Relaxed structures from a DFT study of Ba on Ti's site in Pb2ZrTiO6 (R3m)

They can include metastable forms and reference structures, such as a clean host or a free molecule. Learned potentials proposed many of the starting structures, and made any amorphous part.

A periodic cell (1 Ba, 36 O, 12 Pb, 5 Ti and 6 Zr atoms, charge -2), relaxed in r2SCAN with forces of up to 0.18 eV/Å left:
60
Lattice="5.7339 -6.621 -4.7477 -2.867 8.2762 -4.7477 5.7339 6.621 4.7477" pbc="T T T"
O 4.117 2.671 -7.863
O 3.161 0.081 -7.848
Ba 2.659 1.855 -5.951
O 4.433 0.309 -5.354
O 5.982 -1.784 -5.252
O 3.563 3.967 -5.329
O 7.138 5.791 -5.284
O 1.454 5.836 -5.239
O 4.384 6.296 -4.985
Pb 2.892 -1.583 -4.874
Pb 5.764 3.431 -4.753
Zr 5.759 0.013 -3.87
Zr 8.508 4.98 -3.92
Zr 2.858 5.067 -3.816
O 6.998 8.796 -3.177
O 5.567 1.796 -2.952
O 1.415 3.983 -2.942
O -1.281 4.214 -2.851
O 4.213 9.041 -2.912
O 7.152 -0.978 -2.774
O 4.16 -0.839 -2.822
O 2.813 6.791 -2.763
O 7.123 4.147 -2.695
O 4.436 4.258 -2.739
O 1.469 9.105 -2.659
Pb 6.02 -3.262 -2.632
Pb -0.234 6.482 -2.569
Pb 5.589 6.766 -2.586
Pb 8.698 1.765 -2.493
Pb 2.91 1.515 -2.354
Ti 2.946 -1.705 -1.498
Ti 8.576 -1.527 -1.481
Ti 0.104 3.298 -1.529
Ti 5.674 3.342 -1.475
Ti 2.797 8.253 -1.465
O 8.617 0.184 -0.766
O 4.229 2.319 -0.656
O 1.5 2.419 -0.665
O 7.095 2.404 -0.615
O 10.071 2.535 -0.593
O 6.985 6.656 -0.583
O 4.303 7.364 -0.579
O 4.403 12.237 -0.553
O 2.825 -0.05 -0.52
O 1.53 7.47 -0.362
O 3.06 9.862 -0.423
O 5.468 4.602 -0.181
Pb 0.036 0.05 -0.071
Pb 5.835 -0.012 -0.07
Pb 2.869 4.981 -0.091
Pb 5.443 10.07 -0.091
Zr 8.559 1.747 0.785
Zr 2.959 1.637 0.897
Zr 5.67 6.58 0.9
O 5.627 8.372 1.826
O 2.723 3.39 1.936
O 4.113 5.702 1.884
O 8.602 3.37 1.953
O 7.112 5.619 2.019
Pb 5.845 3.506 2.203

A periodic cell (1 Ba, 36 O, 12 Pb, 5 Ti and 6 Zr atoms), relaxed in r2SCAN with forces of up to 0.20 eV/Å left:
60
Lattice="5.7339 -6.621 -4.7477 -2.867 8.2762 -4.7477 5.7339 6.621 4.7477" pbc="T T T"
O 3.189 -0.056 -7.797
O 4.32 2.413 -7.733
Ba 2.357 1.297 -5.908
O 5.721 -1.637 -5.307
O 4.732 0.987 -5.287
O 3.143 3.576 -5.329
O 7.181 5.838 -5.309
O 1.393 5.883 -5.267
Pb 5.48 3.238 -5.052
O 4.36 6.021 -5.052
Zr 8.513 4.886 -3.982
Zr 2.708 4.962 -3.939
Zr 5.72 -0.012 -3.821
O 0.885 1.588 -3.813
O 7.33 9.21 -3.107
O 7.191 -1.052 -2.864
O 4.119 -0.781 -2.881
O 4.422 4.155 -2.86
O 4.225 9.027 -2.937
O 1.393 4.017 -2.795
O 7.166 4.024 -2.83
Pb 5.37 6.371 -2.797
O 3.01 6.666 -2.784
O 1.494 8.924 -2.791
O 5.812 1.694 -2.699
Pb 5.745 -3.632 -2.648
Pb 8.546 1.715 -2.572
Pb -0.216 6.815 -2.558
Pb 2.953 1.762 -2.321
Ti 2.875 -1.601 -1.604
Ti 5.761 3.314 -1.577
Ti 8.545 -1.683 -1.525
Ti -0.01 3.415 -1.542
Ti 2.881 8.189 -1.49
O 8.507 0.085 -0.707
O 9.988 2.587 -0.674
O 5.872 5.06 -0.679
O 4.347 12.295 -0.692
O 2.797 0.026 -0.616
O 4.474 7.512 -0.607
O 3.006 9.909 -0.647
O 1.462 2.596 -0.494
O 4.368 2.569 -0.49
O 7.207 2.659 -0.517
O 1.714 7.353 -0.343
Pb 5.462 10.137 -0.332
Pb 2.599 4.94 -0.154
Pb 5.789 -0.1 -0.104
Pb 8.586 4.65 -0.081
Pb 0.132 -0.025 -0.047
Zr 8.567 1.576 0.751
Zr 5.546 6.383 0.82
Zr 2.97 1.679 0.893
O 4.451 10.555 1.708
O 8.692 3.384 1.813
O 7.139 5.561 1.819
O 4.092 5.649 1.853
O 2.789 3.282 2.091
O 5.748 8.143 2.143
Pb 5.789 3.32 2.244

A periodic cell (1 Ba, 36 O, 12 Pb, 5 Ti and 6 Zr atoms, charge -1, atomic moments summing to 0.9 μB), relaxed in r2SCAN with forces of up to 0.16 eV/Å left:
60
Lattice="5.7339 -6.621 -4.7477 -2.867 8.2762 -4.7477 5.7339 6.621 4.7477" pbc="T T T"
O 3.326 -0.19 -7.758
O 4.354 2.383 -7.751
Ba 2.435 1.353 -6.101
O 5.646 -1.619 -5.357
O 3.176 3.645 -5.372
O 4.748 1.033 -5.26
O 7.144 5.889 -5.24
O 1.428 5.974 -5.206
Pb 5.48 3.276 -5.092
O 4.335 6.122 -4.994
O 1.129 1.457 -4.049
Zr 8.514 4.848 -4.013
Zr 2.719 4.959 -3.928
Zr 5.735 0.003 -3.825
O 7.381 9.269 -3.274
O 4.095 -0.782 -2.91
O 4.45 4.13 -2.93
O 4.275 8.918 -2.939
O 7.137 -1.108 -2.845
O 1.379 3.975 -2.793
O 7.193 4.021 -2.753
Pb 5.373 6.383 -2.796
O 1.52 8.893 -2.824
Pb 5.809 -3.587 -2.739
O 5.774 1.642 -2.584
Pb 8.691 1.713 -2.643
O 3.053 6.539 -2.591
Pb -0.153 6.766 -2.535
Pb 2.934 1.671 -2.425
Ti 2.887 -1.672 -1.572
Ti 5.749 3.334 -1.557
Ti 8.565 -1.678 -1.547
Ti -0.011 3.365 -1.541
Ti 2.862 8.202 -1.508
O 8.461 0.146 -0.76
O 9.811 2.765 -0.659
O 5.722 5.133 -0.671
O 2.957 9.936 -0.704
O 4.362 12.301 -0.66
O 2.771 0.05 -0.646
O 4.266 2.687 -0.473
O 1.342 2.608 -0.399
O 4.424 7.679 -0.439
Pb 5.877 -0.09 -0.253
O 7.051 2.732 -0.337
O 1.699 7.355 -0.33
Pb 5.495 9.924 -0.283
Pb 2.682 4.971 -0.213
Pb 0.214 -0.049 -0.147
Pb 8.611 4.715 -0.104
Zr 8.548 1.61 0.733
Zr 3.001 1.661 0.874
Zr 5.601 6.485 0.882
O 4.436 10.426 1.642
O 4.054 5.625 1.829
O 8.667 3.384 1.868
O 7.08 5.513 1.89
O 2.745 3.219 2.186
Pb 5.874 3.361 2.169
O 5.52 8.042 2.427

A periodic cell (1 Ba, 36 O, 12 Pb, 5 Ti and 6 Zr atoms, charge -2), relaxed in r2SCAN with forces of up to 0.25 eV/Å left:
60
Lattice="5.7339 -6.621 -4.7477 -2.867 8.2762 -4.7477 5.7339 6.621 4.7477" pbc="T T T"
O 1.759 2.967 -8.19
O 4.723 2.18 -7.421
O 3.403 -0.617 -7.273
Ba 2.459 1.464 -6.431
O 3.158 3.697 -5.422
O 5.535 -1.621 -5.341
Pb 5.444 3.149 -5.324
O 7.118 5.924 -5.1
O 1.438 5.987 -5.139
O -1.289 5.828 -5.018
O 4.346 6.101 -4.917
O 4.348 1.113 -4.721
O 1.306 1.28 -4.33
Zr 5.827 -0.041 -4.031
Zr 8.549 4.861 -4.047
Zr 2.742 4.939 -3.949
Pb 5.383 6.43 -2.908
Pb -0.138 6.594 -2.924
O 1.717 9.074 -2.924
Pb 5.791 -3.338 -2.797
O 4.152 -0.859 -2.786
Pb 3.046 1.527 -2.763
O 4.379 4.094 -2.817
O 4.501 8.833 -2.753
Pb 8.741 1.658 -2.722
O 1.393 3.937 -2.717
O 7.216 3.984 -2.683
O 7.05 -0.95 -2.636
O 8.377 -3.385 -2.546
O 5.782 1.596 -2.473
O 3.072 6.522 -2.499
Ti 2.868 -1.693 -1.609
Ti 8.608 -1.693 -1.571
Ti -0.037 3.265 -1.599
Ti 5.773 3.269 -1.638
Ti 2.837 8.283 -1.637
O 8.548 0.125 -0.662
O 9.638 2.932 -0.686
O 3.03 10.005 -0.737
Pb 5.868 -0.125 -0.591
O 5.57 5.137 -0.565
O 2.78 0.059 -0.545
Pb 3.11 4.915 -0.466
O 1.466 7.561 -0.473
Pb 0.17 0.035 -0.428
O 4.216 2.78 -0.389
Pb 8.684 4.909 -0.41
Pb 5.477 9.85 -0.385
O 1.17 2.495 -0.231
O 6.91 2.699 -0.199
O 4.262 7.696 -0.211
Zr 8.534 1.673 0.701
Zr 2.933 1.645 0.762
Zr 5.67 6.596 0.892
O 4.475 10.267 1.604
Pb 5.856 3.335 1.924
O 4.076 5.576 1.888
O 8.434 3.324 2.098
O 7.007 5.595 2.142
O 5.408 8.012 2.554

A periodic cell (1 Ba, 36 O, 12 Pb, 5 Ti and 6 Zr atoms), relaxed in HSE06 with forces of up to 0.13 eV/Å left:
60
Lattice="5.7339 -6.621 -4.7477 -2.867 8.2762 -4.7477 5.7339 6.621 4.7477" pbc="T T T"
O 3.175 -0.051 -7.806
O 4.342 2.41 -7.745
Ba 2.35 1.314 -5.914
O 5.733 -1.654 -5.303
O 4.709 0.972 -5.279
O 3.142 3.578 -5.327
O 7.18 5.813 -5.322
O 1.391 5.871 -5.282
O 4.372 6.019 -5.076
Pb 5.465 3.231 -5.01
Pb 2.921 8.19 -4.802
Zr 8.504 4.884 -3.965
Zr 2.7 4.957 -3.929
Zr 5.718 -0.007 -3.809
O 0.86 1.581 -3.829
O 7.347 9.236 -3.113
O 7.215 -1.016 -2.875
O 4.142 -0.813 -2.885
O 4.418 4.168 -2.876
O 4.245 9.026 -2.944
O 1.373 4.031 -2.815
O 7.155 4.027 -2.835
Pb 5.35 6.35 -2.772
O 3.012 6.678 -2.813
O 1.512 8.94 -2.816
O 5.797 1.711 -2.734
Pb 5.735 -3.619 -2.617
Pb 8.554 1.716 -2.535
Pb -0.236 6.827 -2.54
Pb 2.934 1.746 -2.306
Ti 2.889 -1.597 -1.588
Ti 5.768 3.3 -1.568
Ti 8.553 -1.682 -1.508
Ti -0.003 3.421 -1.53
Ti 2.881 8.186 -1.475
O 8.544 0.077 -0.7
O 9.992 2.603 -0.69
O 5.84 5.026 -0.67
O 4.358 12.302 -0.704
O 2.814 0.016 -0.631
O 4.435 7.474 -0.609
O 3.014 9.905 -0.642
O 4.362 2.547 -0.525
O 1.46 2.581 -0.526
O 7.205 2.634 -0.542
O 1.696 7.36 -0.39
Pb 5.454 10.149 -0.3
Pb 8.59 4.672 -0.052
Pb 2.6 4.951 -0.106
Pb 0.129 -0.016 -0.018
Zr 8.577 1.575 0.756
Zr 5.556 6.369 0.825
Zr 2.979 1.691 0.902
O 4.442 10.576 1.706
O 8.691 3.382 1.793
O 7.157 5.57 1.803
O 4.116 5.633 1.862
O 2.78 3.297 2.062
O 5.745 8.151 2.09
Pb 5.797 3.326 2.279

A periodic cell (1 Ba, 36 O, 12 Pb, 5 Ti and 6 Zr atoms, charge -2), relaxed in HSE06 with forces of up to 0.15 eV/Å left:
60
Lattice="5.7339 -6.621 -4.7477 -2.867 8.2762 -4.7477 5.7339 6.621 4.7477" pbc="T T T"
O 4.161 2.631 -7.861
O 3.149 0.057 -7.845
Ba 2.674 1.843 -5.965
O 5.956 -1.794 -5.268
O 4.444 0.331 -5.342
O 3.519 3.953 -5.317
O 7.153 5.804 -5.31
O 1.444 5.846 -5.246
O 4.389 6.274 -5.026
Pb 2.88 -1.565 -4.834
Pb 5.735 3.43 -4.705
Zr 5.753 0.013 -3.858
Zr 8.501 4.97 -3.922
Zr 2.847 5.061 -3.804
O 7.012 8.827 -3.181
O 5.583 1.783 -2.948
O 1.405 3.996 -2.936
O 4.227 9.04 -2.939
O 7.157 -0.982 -2.788
O 4.157 -0.855 -2.843
O 4.43 4.243 -2.762
O 2.827 6.798 -2.786
O 7.106 4.157 -2.723
O 1.483 9.091 -2.687
Pb 6.046 -3.257 -2.598
Pb 8.701 1.759 -2.461
Pb -0.253 6.475 -2.54
Pb 5.585 6.773 -2.548
Pb 2.906 1.529 -2.328
Ti 2.959 -1.704 -1.488
Ti 8.583 -1.528 -1.471
Ti 0.099 3.3 -1.511
Ti 5.679 3.355 -1.461
Ti 2.783 8.243 -1.454
O 8.621 0.169 -0.765
O 4.232 2.339 -0.654
O 1.484 2.419 -0.666
O 2.835 -0.049 -0.554
O 7.101 2.427 -0.625
O 10.059 2.535 -0.619
O 6.972 6.698 -0.576
O 4.292 7.37 -0.597
O 4.404 12.245 -0.569
O 3.046 9.864 -0.451
O 1.538 7.453 -0.383
O 5.468 4.624 -0.229
Pb 5.454 10.059 -0.066
Pb 0.041 0.042 -0.034
Pb 5.852 -0.015 -0.037
Pb 2.872 4.978 -0.049
Zr 8.563 1.752 0.789
Zr 2.976 1.634 0.905
Zr 5.667 6.59 0.909
O 5.63 8.368 1.826
O 2.72 3.384 1.923
O 8.587 3.375 1.938
O 4.102 5.712 1.864
O 4.445 10.819 1.866
O 7.104 5.613 1.995
Pb 5.882 3.502 2.237

A periodic cell (1 Ba, 36 O, 12 Pb, 5 Ti and 6 Zr atoms, charge -1, net moment 1 μB), relaxed in HSE06 with forces of up to 0.11 eV/Å left:
60
Lattice="5.7339 -6.621 -4.7477 -2.867 8.2762 -4.7477 5.7339 6.621 4.7477" pbc="T T T"
O 3.291 -0.112 -7.852
O 1.658 2.709 -7.943
O 4.372 2.403 -7.758
Ba 2.438 1.33 -6.088
O 5.676 -1.668 -5.31
O 4.735 0.973 -5.303
O 3.175 3.599 -5.323
O 7.152 5.84 -5.291
O 1.421 5.883 -5.28
O 4.357 6.064 -5.072
Pb 5.487 3.209 -4.964
Pb 2.991 8.146 -4.827
O 1.085 1.456 -4.075
Zr 8.515 4.855 -4
Zr 2.701 4.949 -3.917
Zr 5.712 0.01 -3.806
O 7.172 -1.003 -2.854
O 4.112 -0.81 -2.907
O 4.406 4.216 -2.883
O 4.259 9.037 -2.932
O 5.718 1.761 -2.77
O 1.347 3.988 -2.82
O 7.146 4.093 -2.798
O 3.014 6.675 -2.8
O 1.514 8.939 -2.815
Pb 5.376 6.313 -2.739
Pb 5.815 -3.568 -2.614
Pb 8.672 1.72 -2.553
Pb -0.177 6.804 -2.541
Pb 2.832 1.677 -2.38
Ti 2.881 -1.647 -1.56
Ti 8.594 -1.682 -1.501
Ti 5.747 3.305 -1.529
Ti -0.001 3.381 -1.525
Ti 2.864 8.193 -1.477
O 8.554 0.102 -0.704
O 9.845 2.739 -0.659
O 2.96 9.895 -0.653
O 4.378 12.268 -0.695
O 2.798 0.002 -0.618
O 5.779 5.069 -0.635
O 1.369 2.535 -0.501
O 4.316 2.611 -0.512
O 7.107 2.63 -0.494
O 4.404 7.549 -0.544
O 1.686 7.337 -0.4
Pb 5.481 9.941 -0.226
Pb 0.2 -0.01 -0.095
Pb 8.65 4.711 -0.085
Pb 2.667 4.978 -0.053
Zr 8.575 1.601 0.744
Zr 3.014 1.685 0.893
Zr 5.606 6.46 0.892
O 4.415 10.498 1.686
O 8.607 3.41 1.795
O 4.068 5.644 1.838
O 7.104 5.567 1.916
O 2.74 3.302 2.057
Pb 5.946 3.322 2.21
O 5.475 8.084 2.329

A periodic cell (1 Ba, 36 O, 12 Pb, 5 Ti and 6 Zr atoms, charge -2), relaxed in HSE06 with forces of up to 0.14 eV/Å left:
60
Lattice="5.7339 -6.621 -4.7477 -2.867 8.2762 -4.7477 5.7339 6.621 4.7477" pbc="T T T"
O 1.742 2.986 -8.142
O 4.694 2.23 -7.403
O 3.398 -0.585 -7.33
Ba 2.441 1.452 -6.416
O 3.159 3.684 -5.381
O 5.539 -1.636 -5.324
Pb 5.424 3.124 -5.334
O 1.444 5.969 -5.156
O -1.284 5.78 -5.07
O 7.108 5.898 -5.123
O 4.342 6.105 -4.92
O 4.367 1.096 -4.728
O 1.333 1.248 -4.316
Zr 8.53 4.862 -4.063
Zr 5.843 -0.062 -4.043
Zr 2.728 4.946 -3.933
Pb -0.178 6.627 -2.979
Pb 5.351 6.456 -2.93
O 1.676 9.082 -2.879
Pb 5.77 -3.376 -2.765
Pb 3.065 1.435 -2.772
O 4.379 4.167 -2.756
O 4.46 8.9 -2.766
O 4.159 -0.805 -2.743
Pb 8.784 1.669 -2.707
O 1.374 3.957 -2.708
O 7.221 4.013 -2.667
O 8.382 -3.354 -2.57
O 7.045 -0.919 -2.611
O 5.784 1.648 -2.502
O 3.058 6.57 -2.538
Ti 5.795 3.257 -1.661
Ti 2.846 -1.716 -1.617
Ti 8.626 -1.71 -1.6
Ti -0.011 3.273 -1.588
Ti 2.799 8.29 -1.634
Pb 5.848 -0.189 -0.65
O 9.653 2.913 -0.689
O 3.015 9.978 -0.704
O 8.595 0.109 -0.633
O 2.775 0.024 -0.473
Pb 3.193 4.869 -0.474
Pb 8.683 4.863 -0.461
O 5.587 5.118 -0.493
O 1.471 7.547 -0.479
Pb 0.133 0.083 -0.437
O 4.223 2.762 -0.38
Pb 5.44 9.819 -0.364
O 1.159 2.484 -0.252
O 6.937 2.707 -0.223
O 4.285 7.695 -0.218
Zr 8.525 1.647 0.687
Zr 2.942 1.638 0.765
Zr 5.671 6.604 0.9
O 4.463 10.271 1.614
Pb 5.909 3.323 1.894
O 4.08 5.597 1.91
O 8.458 3.382 2.041
O 7.017 5.624 2.176
O 5.413 8.028 2.548

A periodic cell (1 Ba, 36 O, 12 Pb, 5 Ti and 6 Zr atoms), relaxed in DD-RSH-CAM with forces of up to 0.14 eV/Å left:
60
Lattice="5.7339 -6.621 -4.7477 -2.867 8.2762 -4.7477 5.7339 6.621 4.7477" pbc="T T T"
O 1.634 2.657 -7.865
O 4.372 2.41 -7.762
Ba 2.343 1.33 -5.934
O 5.76 -1.674 -5.287
O 4.695 0.95 -5.271
O 3.143 3.592 -5.311
O 7.185 5.78 -5.34
O 1.388 5.858 -5.294
O 4.39 6.019 -5.082
Pb 5.447 3.216 -4.958
Pb 2.931 8.191 -4.772
Zr 8.49 4.88 -3.953
O 0.821 1.563 -3.855
Zr 2.689 4.963 -3.928
Zr 5.713 -0.003 -3.806
O 8.892 6.58 -3.077
O 7.24 -0.962 -2.864
O 4.158 -0.838 -2.88
O 4.415 4.194 -2.869
O 4.264 9.017 -2.941
O 5.776 1.742 -2.779
O 1.362 4.031 -2.825
O 7.137 4.043 -2.824
O 3.013 6.694 -2.841
O 1.538 8.967 -2.828
Pb 5.336 6.331 -2.748
Pb 5.738 -3.606 -2.586
Pb 8.571 1.703 -2.502
Pb -0.251 6.846 -2.523
Pb 2.898 1.733 -2.295
Ti 2.897 -1.6 -1.594
Ti 5.768 3.287 -1.567
Ti 8.563 -1.681 -1.504
Ti 0.003 3.424 -1.535
Ti 2.884 8.184 -1.473
O 8.575 0.067 -0.682
O 9.99 2.609 -0.71
O 4.367 12.293 -0.715
O 2.829 0.003 -0.644
O 4.358 2.52 -0.558
O 1.456 2.562 -0.56
O 7.21 2.597 -0.578
O 5.827 4.984 -0.641
O 4.393 7.414 -0.611
O 3.03 9.893 -0.631
O 1.676 7.362 -0.429
Pb 5.446 10.169 -0.277
Pb 2.591 4.972 -0.077
Pb 0.147 -0.001 -0.012
Pb 8.596 4.672 -0.042
Zr 8.578 1.576 0.758
Zr 5.553 6.352 0.827
Zr 2.999 1.71 0.901
O 4.44 10.601 1.715
O 8.675 3.384 1.774
O 7.171 5.58 1.807
O 4.13 5.63 1.884
O 2.773 3.327 2.025
O 5.726 8.16 2.058
Pb 5.794 3.334 2.314

A periodic cell (1 Ba, 36 O, 12 Pb, 5 Ti and 6 Zr atoms, charge -2), relaxed in DD-RSH-CAM with forces of up to 0.13 eV/Å left:
60
Lattice="5.7339 -6.621 -4.7477 -2.867 8.2762 -4.7477 5.7339 6.621 4.7477" pbc="T T T"
O 3.148 0.027 -7.851
O 4.221 2.584 -7.859
Ba 2.688 1.832 -6.001
O 5.925 -1.806 -5.28
O 4.452 0.328 -5.318
O 3.437 3.937 -5.278
O 7.163 5.818 -5.316
O 1.427 5.867 -5.218
O 4.376 6.232 -5.104
Pb 2.851 -1.54 -4.788
Pb 5.665 3.44 -4.654
Zr 5.759 0.006 -3.854
Zr 8.484 4.956 -3.937
Zr 2.816 5.06 -3.788
O 7.058 8.867 -3.204
O 5.605 1.766 -2.94
O 1.381 4.019 -2.906
O 4.271 9.035 -2.946
O 7.19 -0.992 -2.825
O 4.172 -0.883 -2.838
O 7.079 4.147 -2.753
O 4.425 4.219 -2.783
O 2.894 6.808 -2.794
O 1.527 9.076 -2.722
Pb 6.088 -3.226 -2.535
Pb -0.284 6.442 -2.511
Pb 5.546 6.788 -2.497
Pb 8.675 1.776 -2.434
Pb 2.896 1.544 -2.312
Ti 2.978 -1.699 -1.49
Ti 8.607 -1.527 -1.475
Ti 0.095 3.292 -1.51
Ti 5.677 3.354 -1.455
Ti 2.763 8.244 -1.452
O 8.586 0.16 -0.763
O 1.472 2.417 -0.666
O 4.227 2.362 -0.657
O 2.852 -0.033 -0.593
O 7.11 2.453 -0.621
O 10.035 2.539 -0.645
O 6.936 6.747 -0.553
O 4.28 7.392 -0.589
O 4.4 12.251 -0.595
O 3.046 9.87 -0.482
O 1.53 7.442 -0.41
O 5.464 4.656 -0.28
Pb 5.442 10.048 -0.053
Pb 0.069 0.04 -0.016
Pb 5.895 -0.022 -0.018
Pb 2.869 4.965 -0.026
Zr 8.584 1.762 0.787
Zr 3.002 1.626 0.904
Zr 5.651 6.599 0.919
O 5.634 8.371 1.831
O 4.432 10.803 1.839
O 2.725 3.37 1.921
O 8.584 3.385 1.936
O 4.101 5.693 1.857
O 7.118 5.614 1.963
Pb 5.933 3.505 2.261

A periodic cell (1 Ba, 36 O, 12 Pb, 5 Ti and 6 Zr atoms, charge -1, net moment 1 μB), relaxed in DD-RSH-CAM with forces of up to 0.15 eV/Å left:
60
Lattice="5.7339 -6.621 -4.7477 -2.867 8.2762 -4.7477 5.7339 6.621 4.7477" pbc="T T T"
O 3.297 -0.092 -7.888
O 1.649 2.723 -7.932
O 4.369 2.447 -7.78
Ba 2.453 1.332 -6.09
O 5.687 -1.671 -5.302
O 4.743 0.961 -5.306
O 3.178 3.602 -5.304
O 7.167 5.83 -5.317
O 1.418 5.88 -5.284
O 4.374 6.061 -5.082
Pb 5.493 3.196 -4.904
Pb 3.02 8.128 -4.817
O 1.067 1.424 -4.105
Zr 8.517 4.86 -3.996
Zr 2.69 4.95 -3.916
Zr 5.699 0.008 -3.801
O 7.183 -0.967 -2.853
O 4.115 -0.823 -2.903
O 4.404 4.228 -2.873
O 4.253 9.044 -2.938
O 5.723 1.783 -2.81
O 1.328 3.989 -2.839
O 7.13 4.114 -2.815
O 3.015 6.686 -2.823
O 1.51 8.94 -2.808
Pb 5.364 6.302 -2.721
Pb 5.85 -3.608 -2.596
Pb 8.63 1.728 -2.514
Pb -0.168 6.817 -2.522
Pb 2.758 1.672 -2.369
Ti 2.889 -1.648 -1.559
Ti 8.61 -1.677 -1.503
Ti 5.737 3.302 -1.528
Ti -0.01 3.397 -1.521
Ti 2.865 8.195 -1.479
O 8.559 0.092 -0.688
O 9.863 2.732 -0.656
O 4.386 12.254 -0.707
O 2.783 -0.013 -0.619
O 5.771 5.032 -0.619
O 4.383 7.511 -0.562
O 2.972 9.878 -0.634
O 1.371 2.533 -0.543
O 4.334 2.574 -0.534
O 7.134 2.609 -0.548
O 1.679 7.331 -0.426
Pb 5.477 9.921 -0.187
Pb 0.213 -0.004 -0.076
Pb 8.65 4.706 -0.065
Pb 2.659 5.007 -0.022
Zr 8.576 1.6 0.753
Zr 3.043 1.696 0.895
Zr 5.605 6.449 0.888
O 4.405 10.517 1.705
O 8.588 3.417 1.778
O 7.101 5.572 1.923
O 4.065 5.666 1.852
O 2.75 3.331 2.016
Pb 5.955 3.343 2.244
O 5.469 8.102 2.307

A periodic cell (1 Ba, 36 O, 12 Pb, 5 Ti and 6 Zr atoms, charge -2), relaxed in DD-RSH-CAM:
60
Lattice="5.7339 -6.621 -4.7477 -2.867 8.2762 -4.7477 5.7339 6.621 4.7477" pbc="T T T"
O 1.726 2.987 -8.138
O 3.412 -0.557 -7.406
O 4.745 2.259 -7.372
Ba 2.488 1.453 -6.431
Pb 5.432 3.103 -5.357
O 3.176 3.662 -5.352
O 5.578 -1.654 -5.297
O 1.485 5.948 -5.133
O 7.085 5.868 -5.053
O 4.369 6.107 -4.935
O 4.368 1.059 -4.711
O 1.285 1.252 -4.37
Zr 8.51 4.872 -4.092
Zr 5.847 -0.083 -4.035
Zr 2.747 4.941 -3.955
Pb 5.359 6.552 -3.009
Pb -0.168 6.655 -3.044
Pb 5.538 -3.346 -2.779
Pb 2.976 1.347 -2.842
O 1.726 9.161 -2.839
O 2.967 -3.198 -2.729
Pb 8.799 1.671 -2.708
O 1.425 3.982 -2.678
O 4.382 4.195 -2.667
O 4.479 8.94 -2.707
O 7.182 -0.871 -2.628
O 4.334 -0.769 -2.634
O 7.27 4.036 -2.595
O 5.801 1.691 -2.505
O 3.086 6.587 -2.541
Ti 5.797 3.265 -1.67
Ti 2.755 -1.734 -1.626
Ti 8.55 -1.732 -1.64
Ti -0.021 3.311 -1.609
Ti 2.781 8.287 -1.613
Pb 5.562 -0.205 -0.683
O 9.669 2.918 -0.683
Pb 8.59 4.809 -0.571
Pb 3.174 4.88 -0.635
O 3.013 9.906 -0.603
O 8.775 0.128 -0.547
O 1.461 7.538 -0.502
O 2.945 -0.04 -0.397
O 5.601 5.074 -0.441
Pb 5.423 9.78 -0.354
O 4.458 12.377 -0.394
O 1.183 2.51 -0.261
O 4.266 2.729 -0.288
O 6.959 2.723 -0.217
O 4.27 7.642 -0.18
Zr 2.759 1.646 0.671
Zr 8.477 1.696 0.726
Zr 5.669 6.562 0.905
Pb 5.512 3.115 1.733
O 4.515 10.311 1.652
O 4.23 5.617 2.094
O 7.236 5.769 2.118
O 2.8 3.284 2.186
O 5.42 8.061 2.537
Pb 5.433 6.62 4.258

A periodic cell (36 O, 12 Pb, 6 Ti and 6 Zr atoms), relaxed in DD-RSH-CAM with forces of up to 0.14 eV/Å left:
60
Lattice="5.7339 -6.621 -4.7477 -2.867 8.2762 -4.7477 5.7339 6.621 4.7477" pbc="T T T"
O 4.235 2.468 -7.628
Ti 2.832 1.659 -6.216
O 5.699 -1.65 -5.319
O 4.288 0.835 -5.315
O 2.914 3.312 -5.324
O 1.413 5.813 -5.291
O 4.308 5.806 -5.316
O 7.166 5.814 -5.311
Pb 2.854 -1.624 -4.702
Pb 5.659 3.292 -4.706
Pb -2.779 8.316 -4.71
Pb 2.966 8.277 -4.705
Zr 8.543 4.987 -3.851
Zr 5.739 -0.004 -3.843
Zr 2.822 4.961 -3.844
O 4.18 -0.856 -2.864
O 7.232 -0.884 -2.866
O 5.673 1.745 -2.87
O 4.353 4.074 -2.879
O 7.076 4.057 -2.852
O 2.926 6.706 -2.87
O 8.668 6.725 -2.862
O 4.281 9.011 -2.875
O 7.267 9.04 -2.861
O 1.331 4.085 -2.842
O 1.558 9.05 -2.84
Pb 5.899 -3.326 -2.394
Pb 2.953 1.696 -2.369
Pb 8.608 1.717 -2.372
Pb -0.138 6.574 -2.386
Pb 5.586 6.718 -2.399
Ti 2.92 -1.638 -1.464
Ti 8.622 -1.631 -1.47
Ti 0.026 3.307 -1.476
Ti 5.747 3.349 -1.463
Ti 2.807 8.312 -1.463
O 2.849 0.005 -0.559
O 8.576 -0.001 -0.573
O 1.392 2.487 -0.55
O 4.281 2.501 -0.564
O 7.138 2.49 -0.553
O 10.02 2.491 -0.57
O 5.702 4.953 -0.557
O 4.299 7.449 -0.571
O 4.315 12.425 -0.565
O 1.447 7.464 -0.54
O 7.18 7.455 -0.549
O 2.927 9.913 -0.54
Pb 2.89 4.985 0.036
Pb 5.612 9.98 0.019
Zr 2.934 1.651 0.913
Zr 8.647 1.68 0.912
Zr 5.725 6.666 0.891
O 2.81 3.405 1.879
O 8.568 3.417 1.888
O 4.219 5.722 1.877
O 7.187 5.712 1.878
O 5.667 8.392 1.891
O 4.361 10.753 1.865
Pb 5.849 3.467 2.348
